Simulation summary

| crystal | space group | functional | result |
|---|---|---|---|
| monoclinic lead hydroxyiodide | C2/m | a Pourbaix diagram (r2SCAN, with tabulated energies of ions and oxides) | peak dissolved plus gaseous atom fraction on an O- and H-free basis for 5 ≤ pH ≤ 9 and 0.6 ≤ E ≤ 1 V 100 %; V(O-containing solid products)/V(parent) at the parent's least stable point for pH = 5 to 9 and E = 0.6 to 1 V 0.0; maximum Pourbaix decomposition energy over pH 5 to 9 and 0.6 to 1 V 0.07 eV atom⁻¹; decimal logarithm of the peak solubility in mol/kg for 5 ≤ pH ≤ 9 and 0.6 V ≤ E ≤ 1 V -3.7 |
| cubic PbMoO<sub>3</sub> | - | a Pourbaix diagram (r2SCAN, with tabulated energies of ions and oxides) | peak dissolved plus gaseous atom fraction on an O- and H-free basis for 5 ≤ pH ≤ 9 and 0.6 ≤ E ≤ 1 V 0.0 %; V(O-containing solid products)/V(parent) at the parent's least stable point for pH = 5 to 9 and E = 0.6 to 1 V 1.4; maximum Pourbaix decomposition energy over pH 5 to 9 and 0.6 to 1 V 0.46 eV atom⁻¹ |
| trigonal Pb<sub>2</sub>(BO<sub>3</sub>)I | P321 | a Pourbaix diagram (r2SCAN, with tabulated energies of ions and oxides) | peak dissolved plus gaseous atom fraction on an O- and H-free basis for 5 ≤ pH ≤ 9 and 0.6 ≤ E ≤ 1 V 100 %; V(O-containing solid products)/V(parent) at the parent's least stable point for pH = 5 to 9 and E = 0.6 to 1 V 0.0; maximum Pourbaix decomposition energy over pH 5 to 9 and 0.6 to 1 V 0.11 eV atom⁻¹; decimal logarithm of the peak solubility in mol/kg for 5 ≤ pH ≤ 9 and 0.6 V ≤ E ≤ 1 V -0.20 |